compound, symmetry, case, functional, theoretical energy band gap [eV], expt.
GaSBr, No. 59, "2D slab, 1-layer slab", PBE0@PBE, 3.0, -
BiSbTe3, No. 166, "2D slab, 2 ML", DFT-LDA, 0.5, -
GeSiN2O(0 0 1), No. 4, 9.6 Å thin film, HSE06@PBE, 4.1, -
NaLiTaNbO6, R3, -, DFT-LDA, 3.2, -
Ge2N2O, No. 9, -, HSE06@PBE, 4.1, -
β-lead difluoride(1 1 1), -, 13.6 Å thin film, HSE06@PBE, 5.6, "bulk PbF2 (Fm-3m): band gap 5.84 eV (298 K, reflectance)"
Sr2CaF6, No. 164, -, PW91, 7.3, -
calcium molybdenum oxide (CaMoO4), No. 88, "(0 0 1) face, 11.1 Å thin film", DFT-LDA, 3.3, "bulk CaMoO4 (tetragonal scheelite, I41/a): band gap 4.5 eV (single crystal, optical absorption)"